{"compound": "L12 Pd₃Au", "space_group": "Pm3̄m, No. 221", "method": "AM05", "calculated E_g [eV]": 0.00}
{"compound": "PbMgCs₂Te₄", "space_group": "I4̄2m, No. 121", "method": "evGW@r²SCAN", "calculated E_g [eV]": 1.57}
{"compound": "Hf₃S₅Se", "space_group": "Cm, No. 8", "method": "B1WC", "calculated E_g [eV]": 1.75, "lab value": "Hf3S5Se (alloy, P-3m1): band gap = 1.73 eV (300 K, optical absorption edge)"}
{"compound": "AlGaS₃", "space_group": "Cmc2₁, No. 36", "method": "PBE0", "calculated E_g [eV]": 4.21}
{"compound": "Zn₂HfGe", "space_group": "P4/mmm, No. 123", "method": "LDA (VWN)", "calculated E_g [eV]": 0.00}
{"compound": "ordered Mg₀.₅Cd₀.₅Se₀.₅Te₀.₂₅S₀.₂₅", "space_group": "P1, No. 1", "method": "HISS", "calculated E_g [eV]": 2.83}
{"compound": "AuNb₃N", "space_group": "Pm3̄m, No. 221", "method": "PBEsol+DMFT", "calculated E_g [eV]": 0.00}
{"compound": "ordered Cd₀.₄Hg₀.₄Zn₀.₂Se", "space_group": "Cm, No. 8", "method": "HSE06", "calculated E_g [eV]": 0.84}
{"compound": "ZnMo₂", "space_group": "P3̄m1, No. 164", "system": "in the unit cell of Mo₂Al", "method": "HSE06", "calculated E_g [eV]": 0.00}
{"compound": "In2Te2BrI", "space_group": "Cm", "method": "SCAN+rVV10", "calculated E_g [eV]": 1.34}
{"compound": "wurtzite gallium arsenide", "space_group": "P6₃mc, No. 186", "system": "biaxial ε_∥ = -1.5%, (112̄0) plane", "method": "HSE06", "calculated E_g [eV]": 1.25, "lab value": "unstrained GaAs (phase not stated): band gap = 1.4 eV (cesiated surface)"}
{"compound": "Al₇P₄As₂Sb", "space_group": "R3m, No. 160", "system": "in the unit cell of Ga₇P₄As₂Sb", "method": "HSE06", "calculated E_g [eV]": 0.59}
{"compound": "MgSr₂TeO₆", "space_group": "C2/m, No. 12", "method": "HSE06", "calculated E_g [eV]": 4.67}
{"compound": "NbRb₂SeCl₅", "space_group": "I4mm, No. 107", "system": "at a pressure of 2 GPa", "method": "HSEsol", "calculated E_g [eV]": 2.35}
{"compound": "ordered Sc₀.₆Al₀.₄N", "space_group": "C2/m, No. 12", "method": "HISS", "calculated E_g [eV]": 2.31}
{"compound": "Nb₄CN", "space_group": "P3̄m1, No. 164", "method": "HSE06", "calculated E_g [eV]": 0.00}
{"compound": "NaBi2TaO6", "space_group": "R3", "system": "+1.5% biaxial strain in the (10-10) plane", "method": "HSEsol", "calculated E_g [eV]": 4.12}
{"compound": "RbO₄Cl", "space_group": "I4̄2m, No. 121", "method": "HSE06", "calculated E_g [eV]": 7.53}
{"compound": "Ga₂Te₃ (gallium(III) telluride)", "space_group": "Cc, No. 9", "method": "OFR2", "calculated E_g [eV]": 0.81, "lab value": "Ga2Te3 (F-43m): band gap = 1.1 eV (298 K)"}
{"compound": "CaPtO3", "space_group": "Cmcm", "method": "DD-r²SCANH", "calculated E_g [eV]": 2.90}
{"compound": "ordered In₀.₂₅Al₀.₅Ga₀.₂₅As₀.₂₅Sb₀.₇₅", "space_group": "Pm, No. 6", "method": "HSE06", "calculated E_g [eV]": 0.75}
{"compound": "GaAuNi₂", "space_group": "P4/mmm, No. 123", "method": "LDA", "calculated E_g [eV]": 0.00}
{"compound": "Si₂CGe", "space_group": "P6₃mc, No. 186", "method": "N12", "calculated E_g [eV]": 0.00}
{"compound": "ScAs₃S₆", "space_group": "R3m, No. 160", "system": "in the unit cell of ScAs₃Se₆", "method": "r²SCAN+D3(BJ)", "calculated E_g [eV]": 0.68}